Calculated properties

Q: What does PBE give for SnSiGeO6 (P1) (-3% biaxial strain in the (001) plane)?
A: The volume is 14.6 Å3/atom.

Task: estimate the MACE-MPA-0 (machine-learned potential) result for InAgPdFe (No. 216).
Answer: volume 16.8 Å3/atom

Q: What does PBE+D3 give for CaSi₆ (No. 63)?
A: The volume is 18.2 Å3/atom.

Task: estimate the MACE-MPA-0 (machine-learned potential) result for Ti2SnMoS8 (C2/m).
Answer: volume 20.9 Å3/atom

Q: What does PBEsol give for BiAlSc₂O₆ (No. 146) (ordered, space group R3, 38% unlike pairs)?
A: The volume is 11.7 Å3/atom.

Q: What does PBEsol give for hexagonal silver nickelate (No. 194)?
A: The volume is 11.1 Å3/atom.
Experimentally, AgNiO2 (R-3m) has a volume of 11.45 Å³/atom (diffraction).

Q: What does PBEsol give for MoP (Pnma)?
A: The volume is 14.2 Å3/atom.
In experiments on MoP (P-6m2), the volume is 14.35 Å³/atom (diffraction).

Task: estimate the rev-vdW-DF2 result for ordered W₀.₅Mo₀.₅Se₂ (No. 187) (biaxial ε∥ = +0.8%, (0001) plane).
Answer: volume 20.8 Å3/atom

Q: What does PET-OMat-S (machine-learned potential) give for Ta₂Na₂P₃Cl₃ (No. 38)?
A: The volume is 20.7 Å3/atom.

Task: estimate the LDA result for AgTmGe (No. 189) (biaxial ε∥ = -1.5%, (0001) plane).
Answer: volume 18.9 Å3/atom

Task: estimate the PBE+D3(BJ) result for SnTaSe₄ (No. 10) (+1.5% [001] uniaxial strain).
Answer: volume 24.3 Å3/atom

Task: estimate the GFN1-xTB (tight binding) result for Ga₂InPAs₂ (No. 156).
Answer: volume 24.2 Å3/atom